Task: estimate the HISS result for Ga4AlNSb4 (R3m).
Answer: calculated VBM–CBM gap 0.00 eV

Q: What does GW (G₀W₀@PBE) give for cesium sodium phosphide (Cs2NaP) (P63/mmc)?
A: The calculated VBM–CBM gap is 0.91 eV.

Task: estimate the HSE06 result for barium hafnium zirconium oxide (Ba3HfZr2O9) (P-3m1) (+3.38% shear strain between [0001] and [11-20]).
Answer: calculated VBM–CBM gap 4.72 eV

Q: What does HSE06 give for BiRhF6 (R-3)?
A: The calculated VBM–CBM gap is 3.71 eV.

In experiments on unstrained WP2 (Cmc21), the band gap is 0 eV (a metal, no gap).
Q: What does HISS give for WP2 (Cmc21) (-1% biaxial strain in the (001) plane)?
A: The calculated VBM–CBM gap is 0.00 eV.

Task: estimate the HSE06 result for LiLa2AuO2Se2 (P-4m2) (+2.4% biaxial strain in the (001) plane).
Answer: calculated VBM–CBM gap 2.09 eV

Task: estimate the HSE06 result for NaTl2AlF6 (Fm-3m).
Answer: calculated VBM–CBM gap 5.68 eV

Task: estimate the r2SCAN result for ordered Rb0.5Na0.5InBr2 (P2/m).
Answer: calculated VBM–CBM gap 2.55 eV

Task: estimate the OFR2 result for barium lanthanum carbide (Ba3LaC4) (I4/mmm).
Answer: calculated VBM–CBM gap 0.00 eV

Task: estimate the PBEsol result for the La-Cu-Ga compound LaCu2Ga3 (P6/mmm).
Answer: calculated VBM–CBM gap 0.00 eV

Q: What does evGW@r2SCAN give for zirconium tin carbide (ZrSn2C3) (Imm2)?
A: The calculated VBM–CBM gap is 1.57 eV.

Q: What does mBJ give for ordered Cd0.5Zn0.5Se0.75Te0.25 (Pm)?
A: The calculated VBM–CBM gap is 2.02 eV.

Q: What does HSE06 give for hafnium tantalum palladium silicide (Hf3TaPd2Si4) (Cm)?
A: The calculated VBM–CBM gap is 0.00 eV.

As measured, unstrained ZnSnO3 (R-3) has an optical gap of 3.7 eV (at an unstated temperature, by optical absorption).
Q: What does HSE06 give for zinc tin oxide (ZnSnO3) (R-3) (on the lattice of ZnTiO3)?
A: The calculated VBM–CBM gap is 3.91 eV.

Q: What does r2SCAN+SOC give for ZrCl3Br (Pmn21) (on the lattice of SnCl3Br)?
A: The calculated VBM–CBM gap is 4.24 eV.

Task: estimate the r2SCAN result for lutetium tantalum oxide (Lu3TaO7) (C2221) (on the lattice of La3TaO7).
Answer: calculated VBM–CBM gap 3.86 eV

Q: What does rMGGAC give for rubidium magnesium tin selenide (Rb2MgSnSe4) (I-4) (remark: doubtful: the run may have ended in a false, metastable or unconverged electronic or spin state)?
A: The calculated VBM–CBM gap is 3.02 eV.

When ZnSiP2 (I-42d) is measured, the band gap is 2.08 eV (300 K, pseudodirect, reflectance spectra).
Q: What does LC-ωPBE give for ZnSiP2 (P-4m2)?
A: The calculated VBM–CBM gap is 6.14 eV.

Q: What does HSE06 give for Cd7S4Te3 (R3m)?
A: The calculated VBM–CBM gap is 0.64 eV.

Task: estimate the N12 result for scandium indium sulfide (ScInS2) (P63/mmc) (-3% biaxial strain in the (0001) plane).
Answer: calculated VBM–CBM gap 0.38 eV

Q: What does HSE06 give for Cu2HgBrCl2I (P1) (+1.6% biaxial strain in the (001) plane)?
A: The calculated VBM–CBM gap is 1.73 eV.

Task: estimate the PBEsol+DMFT result for cesium potassium cobalt hydride (Cs2KCoH6) (Fm-3m).
Answer: calculated VBM–CBM gap 1.79 eV

Task: estimate the r2SCAN result for tantalum titanium vanadium carbide (Ta3TiV2C6) (P4mm).
Answer: calculated VBM–CBM gap 0.00 eV

Q: What does WC give for cadmium mercury zinc sulfide (Cd2HgZn3S6) (P3m1) (+2% biaxial strain in the (10-10) plane)?
A: The calculated VBM–CBM gap is 0.57 eV.